Calculated properties

We ran Stillinger-Weber (force field) on zinc-blende ZnS in F-43m (+1% biaxial strain in the (001) plane) (remark: without LO-TO splitting) and found that its highest optical phonon frequency at Γ is 471 cm⁻¹. As measured, unstrained ZnS (F-43m) has a highest zone-centre phonon of 277.5 cm⁻¹ (16 K, Raman scattering). When orthorhombic Cs2SnGeBr3Cl3 in Pmmm is calculated with PET-OMAD-S+D3(BJ) (machine-learned potential), the volume per atom is 31.8 Å^3/atom.